CuAlO2 (Cmc21), at 2.5 GPa
functional: GGA-PBE
volume: 10.9 Å³/atom
measured: CuAlO2 (R-3m) at ambient pressure: volume 10.04 Å³/atom (diffraction)

AlAsBSb (R3m), under biaxial strain of +1.5% in the (0001) plane, other dimensions fixed
functional: GGA-PBE
density of states within about 0.2 eV of the Fermi level: 0.166 states/eV per atom
mean Fermi velocity: 3.714 10⁵ m/s
energy relative to the unstrained cell: 3.451 meV/atom
mean in-plane stress, positive in tension: 1.683 GPa

HLaO (Fddd), external pressure of 6 GPa
functional: r2SCAN+SOC
hole mass (harmonic mean over directions): 1.185 m_e

INbSb (R3m)
functional: r²SCAN
remark: doubtful: it includes the strain energy of another functional's geometry
energy of formation: -0.05 eV/atom

O3SiZn (C2/m), under uniaxial strain of +1% in the [010] direction
functional: r²SCAN
energy relative to the unstrained cell: 0.922 meV/atom
uniaxial stress, positive in tension: 3.103 GPa

ordered Ge0.125Si0.875 (Pmm2)
functional: GFN1-xTB (tight binding)
lowest optical phonon at the zone centre (negative if imaginary): 92.84 cm⁻¹

ordered Ga0.5Al0.5Sb (P3m1)
functional: B3LYP
theoretical band gap: 1.22 eV

Pt3Sc2Si2 (Pbam)
functional: GGA-PBE
density of states within about 0.4 eV of the Fermi level: 0.236 states/eV per atom

FV2 (Fmmm), lattice fixed to that of Ta2F
functional: GGA-PBEsol
mean distance to the nearest neighbour: 2.060 Å
mean distance from the V site to its first shell of neighbours: 2.060 Å

ordered Si0.5Sn0.5 (P6_3mc)
functional: HSE
theoretical smallest direct gap: 0.701 eV

KScRu2O6 (Amm2)
functional: GGA-PBEsol
density of states within about 0.2 eV of the Fermi level: 0.663 states/eV per atom
spin polarisation near the Fermi level: 17.02 %
largest spin moment on one atom: 0.500 μB

ordered Cd0.5Hg0.5S0.5Te0.5 (P4/mmm), external pressure of 3 GPa
functional: GGA-PBEsol
density of states within about 0.2 eV of the Fermi level: 0.298 states/eV per atom
mean Fermi velocity: 7.501 10⁵ m/s

rock-salt PSc (Fm-3m)
functional: GGA-PBE
Poisson's ratio (Hill average): 0.232
longitudinal speed of sound in a polycrystal: 7.368 km/s
transverse speed of sound in a polycrystal: 4.353 km/s
elastic Debye temperature: 540.5 K

ordered Hg0.5Zn0.5S0.5Te0.5 (R3m)
functional: PET-OMat-S (machine-learned potential)
bulk modulus: 42 GPa

GeSi15 (Amm2), +1.5% biaxial strain in the (010) plane
functional: r²SCAN
longest distance from Ge to its first shell of neighbours: 2.421 Å
strain normal to the (010) plane: -0.651 %

Te2W, 2D form, uniaxially strained in-plane by -1.6%, normal to a shortest lattice vector
functional: GGA-PBE
ionization energy: 4.68 eV

ordered Na0.5Li0.5Ta0.5Nb0.5O3 (C2), +1% isotropic strain within the (100) plane
functional: SevenNet-l3i5 (machine-learned potential)
energy relative to the unstrained cell: 1.131 meV/atom
mean in-plane stress, positive in tension: 1.306 GPa

MoN2Ti (P-6m2), +1% isotropic strain within the (0001) plane
functional: GGA-PBEsol
lattice constant a: 2.868 Å
lattice constant c: 5.505 Å
density: 7.275 g/cm³
mean distance to the nearest neighbour: 2.146 Å
shortest distance from Mo to its first shell of neighbours: 2.138 Å
longest distance from Mo to its first shell of neighbours: 2.138 Å

Si2VZr (R-3m), lattice fixed to that of ZrTaSi2
functional: GGA-PBE
density of states within about 0.2 eV of the Fermi level: 0.780 states/eV per atom
mean Fermi velocity: 2.777 10⁵ m/s
Drude plasma energy (mean over directions): 3.171 eV
Drude plasma energy (in the basal plane): 3.023 eV
Drude plasma energy (along c): 3.448 eV
resistivity times mean free path, ρλ (mean over directions): 15.50 10⁻¹⁶ Ω m²

rutile O2Ru, under uniaxial strain of -1% in the [001] direction
functional: GFN1-xTB (tight binding)
energy relative to the unstrained cell: 1.033 meV/atom
uniaxial stress, positive in tension: -2.631 GPa

GeN4Si2 (P2_1/m), +2% strain along [010], no Poisson relaxation
functional: PBE+D3(BJ)
mean electron mass: 0.42 m_e

cubic BaO3Zr (Pm-3m), under uniaxial strain of +1.2% in the [111] direction
functional: LDA
energy relative to the unstrained cell: 1.395 meV/atom
uniaxial stress, positive in tension: 2.692 GPa

ordered TaS0.75Se1.25 (Pm), +0.5% isotropic strain within the (001) plane
functional: PBE+D3(BJ)
theoretical band gap: 0.00 eV

ordered Ge0.9Si0.1 (I-4m2)
functional: LDA
remark: doubtful: the gap is so narrow that the bands may be inverted
mean electron mass: 0.11 m_e

Cu3MgPdV3 (P4mm)
functional: SCAN
density of states within about 0.2 eV of the Fermi level: 0.565 states/eV per atom

GeHgIr4Mn2 (R-3m), -3% isotropic strain within the (0001) plane
functional: GGA-PBEsol
net moment: 1.01 μB/atom

Be2MgP2 (P-3m1)
functional: LDA
remark: without LO-TO splitting
top optical phonon: 531 cm-1

4H-CSi (P6_3mc), +3.6% isotropic strain within the (0001) plane
functional: PBE0@PBE
theoretical smallest direct gap: 4.832 eV
measured: unstrained CSi (cubic, F-43m): smallest direct gap 6.0 eV (300 K)

F6Li2Sn (P-31m)
functional: LDA (VWN)
theoretical smallest direct gap: 4.868 eV

GeIn2Lu (P4/mmm)
functional: GGA-PBEsol
remark: without LO-TO splitting
top optical phonon: 157 cm-1

CdZn3F8 (C2/m)
functional: LDA
remark: doubtful: it includes the strain energy of another functional's geometry
energy of formation: -2.42 eV/atom

Ti4HCl (P2/m)
functional: GGA-PBE
energy of formation: -0.27 eV/atom